Simulation summary

Al₇Co₅ (Amm2) / GGA-PBEsol / mass density 5.357 g cm⁻³ / avg. NN distance rNN 2.425 Å / lattice parameter a 3.588 Å / b-axis length 5.329 Å / c 15.68 Å / average distance from the Co site to its 12 nearest neighbors 2.579 Å
1T''-vanadium ditelluride / HSE06 hybrid DFT / computed electronic band gap 0.0 eV
VZr₄C₃N₂ (R-3m) / r2SCAN meta-GGA / electronic density of states near the Fermi level (within about 0.2 eV) 0.243 states/eV per atom
C₁₀H₁₂N₂O₄ (P-1) / rVV10 / volume per atom 9 Å³/atom [observed: volume 9.23 Å³/atom (294 K, diffraction)]
PdTa₂Sb₃ (P-4m2) / BLYP / computed electronic band gap 0.0 eV
Bi₅SiS₄ (I4/m) / GGA-PBEsol / heat of formation -0.1 eV/atom
CuCo (P3m1), at 2 GPa / GGA-PBEsol / volume per atom 11 Å³/atom
Mo₂Nb₄ZrHfC₆ (Pm) / PET-OMat-S (machine-learned potential) (remark: without LO-TO splitting) / highest optical phonon frequency at Γ 661 cm-1
Sn₂MoHfS₈ (C2/m), +0.8% biaxial strain in the (001) plane / r2SCAN-L / electronic density of states near the Fermi level (within about 0.4 eV) 0.459 states/eV per atom
Fe₂YC₆ (P6/mmm), on the lattice of YFe2O6 / DFT-LDA / net magnetic moment μ 0.4 Bohr magnetons per atom
Mg3Pb4S7 (R-3m), +2.25% shear strain between [1-100] and [0001] / GGA-PBEsol / electronic density of states near the Fermi level (within about 0.4 eV) 0.043 states/eV per atom / strain energy per atom 1.684 meV per atom / σ_shear 1.086 GPa
Ni₅Pt₆Co (Immm) / r2SCAN meta-GGA / lattice parameter a 3.829 Å / b-axis length 7.191 Å / c 11.50 Å / mass density 15.97 g cm⁻³ / avg. NN distance rNN 2.618 Å
MnCo4Ni (P2/m) / SevenNet-0 (machine-learned potential) / volume per atom 11 Å³/atom
MnBiF₆ (R-3) / HSE06 hybrid DFT / net magnetic moment μ 0.5 Bohr magnetons per atom
Ni₂RhIr₇ (P3m1), +3% uniaxial strain along [0001] / r2SCAN meta-GGA / volume per atom 14 Å³/atom
ZrSiC₂ (P3m1) / GGA-PBEsol / directionally averaged hole effective mass (harmonic mean) 0.262 m_e
Fe₅Si (P-62m), -0.5% biaxial strain in the (0001) plane / MACE-MPA-0 (machine-learned potential) / strain energy per atom 0.540 meV per atom / half-trace of the in-plane stress tensor (compression negative) -1.530 GPa
Ti2MnIn (P4/mmm), at 4 GPa / r2SCAN meta-GGA / volumetric strain -2.692 %
zinc blende ZnSe, started as zinc blende / r2SCAN meta-GGA / total energy with respect to the NaCl-type structure -318.6 meV per atom
Co₇Mn (Fm-3m) / WC / electronic density of states near the Fermi level (within about 0.2 eV) 1.496 states/eV per atom / near-EF spin polarization -11.48 % / highest spin moment of any atom 1.757 μ_B
Al₆GaNAs₆ (Cm) / r2SCAN meta-GGA / computed electronic band gap 0.7 eV
AlB2-type chromium diboride / LDA (VWN) / net magnetic moment μ 0.1 Bohr magnetons per atom
CuPd₃Pt₂ (P4/mmm), +1.6% uniaxial strain along [100] / WC / electronic density of states near the Fermi level (within about 0.2 eV) 1.539 states/eV per atom
Cd₃Al₃Rh₄Ir₂ (Pmmm) / PET-OMat-S (machine-learned potential) (remark: without LO-TO splitting) / highest optical phonon frequency at Γ 342 cm-1